Computed values

NdTe2 (neodymium ditelluride) (No. 129) by r²SCAN -> volume per atom 31 Å³ per atom [measured: volume 29.30 Å³/atom (diffraction)]
LaOBr (lanthanum oxide bromide) (No. 129) by vdW-DF-cx -> volume per atom 21 Å³ per atom [measured: volume 21.31 Å³/atom (diffraction)]
orthorhombic CaZrO3 (Pnma) by PBEsol, at 300 K with vibrations, on the crystal relaxed again in that -> volume per atom 13 Å³ per atom [measured: volume 12.87 Å³/atom (diffraction)]
alpha-manganese sulphate by HSE06+D3 (remark: D3 may have made this false) -> volume per atom 12 Å³ per atom [measured: volume 12.09 Å³/atom (diffraction)]
Ni3(BO3)2 (trinickel diborate) (No. 58) by HSE06+D3 (remark: D3 may have made this false) -> volume per atom 9 Å³ per atom [measured: volume 9.07 Å³/atom (diffraction)]
RuGa2 (Fddd) by PET-OMat (a learned potential that was trained on PBE), at its own relaxed structure and not DFT's -> volume per atom 14 Å³ per atom
NaSmP2S6 (P21/c) by r2SCAN0 -> volume per atom 22 Å³ per atom [measured: volume 21.80 Å³/atom (diffraction)]
cubic disodium sulfide, single point on the r2SCAN geometry by AFQMC (remark: in a supercell of 12 atoms, carried to the infinite crystal by the RPA) -> volume per atom 23 Å³ per atom [measured: volume 23.39 Å³/atom (diffraction)]
beta-AgI (P63mc) by optB86b-vdW -> volume per atom 35 Å³ per atom [measured: volume 34.03 Å³/atom (diffraction)]
ferroelectric lithium metatantalate by r2SCAN0 -> volume per atom 10 Å³ per atom [measured: volume 10.56 Å³/atom (diffraction)]
Yb2CdS4 (No. 227) by OFR2 -> volume per atom 24 Å³ per atom [measured: volume 24.24 Å³/atom (diffraction)]
Ba5(BO3)3F (No. 62) by RPBE -> volume per atom 18 Å³ per atom [measured: volume 16.12 Å³/atom (293 K, diffraction)]
GdPd (No. 63) by vdW-DF2 -> volume per atom 25 Å³ per atom [measured: volume 22.41 Å³/atom (diffraction)]
BaSrTi2O6 (Fm-3m) by GGA-PBE -> volume per atom 13 Å³ per atom
monoclinic gallium(II) telluride (No. 12) by r2SCANh -> volume per atom 32 Å³ per atom [measured: volume 29.94 Å³/atom (diffraction)]
AgVO2(IO3)2 (No. 56) by r2SCANh -> volume per atom 14 Å³ per atom
CaTaO2N (calcium tantalum oxynitride) (No. 26) by B3LYP -> volume per atom 13 Å³ per atom
A15 V3Ir (No. 223) by BEEF-vdW -> volume per atom 14 Å³ per atom [measured: volume 13.70 Å³/atom (diffraction)]
Fe2BP3O12 (No. 176) by r2SCAN+U -> volume per atom 12 Å³ per atom [measured: volume 11.52 Å³/atom (293 K, diffraction)]
antiferroelectric orthorhombic lead hafnium oxide by optB88-vdW -> volume per atom 14 Å³ per atom [measured: volume 14.12 Å³/atom (diffraction)]
Eu2ZnGe2OS6 (No. 113) by B3LYP -> volume per atom 24 Å³ per atom
NbMn2 (P63/mmc) by SCAN -> volume per atom 14 Å³ per atom
V6O13 (hexavanadium tridecaoxide) (No. 12) by RPBE (remark: it relaxed far from the starting structure) -> volume per atom 14 Å³ per atom [measured: volume 11.49 Å³/atom (diffraction)]
BaTi5O11 (P21/c) by r2SCANh -> volume per atom 12 Å³ per atom [measured: volume 11.77 Å³/atom (diffraction)]
B11 TiAg by HSEsol -> volume per atom 17 Å³ per atom [measured: TiAg (P4/mmm): volume 17.17 Å³/atom (diffraction)]
Ba4Ag3Ge20 (Pm-3n) by HSE -> volume per atom 24 Å³ per atom [measured: volume 23.59 Å³/atom (diffraction)]
CePt2 (No. 227) by GGA-PBE -> volume per atom 20 Å³ per atom
parawollastonite-type cadmium metasilicate by optB88-vdW -> volume per atom 13 Å³ per atom [measured: volume 12.62 Å³/atom (293 K, diffraction)]
ThSi (thorium monosilicide) (No. 62) by AM05 -> volume per atom 23 Å³ per atom [measured: volume 24.08 Å³/atom (diffraction)]
chalcopyrite CuInS2 (I-42d) by vdW-DF3-opt2 -> volume per atom 21 Å³ per atom [measured: volume 21.22 Å³/atom (diffraction)]
rhombohedral lanthanum aluminum oxide (No. 167) by GGA-PBEsol -> volume per atom 11 Å³ per atom [measured: volume 11.05 Å³/atom (diffraction)]
chalcopyrite cadmium germanium diphosphide (No. 122) by revTPSS -> volume per atom 23 Å³ per atom [measured: volume 22.15 Å³/atom (diffraction)]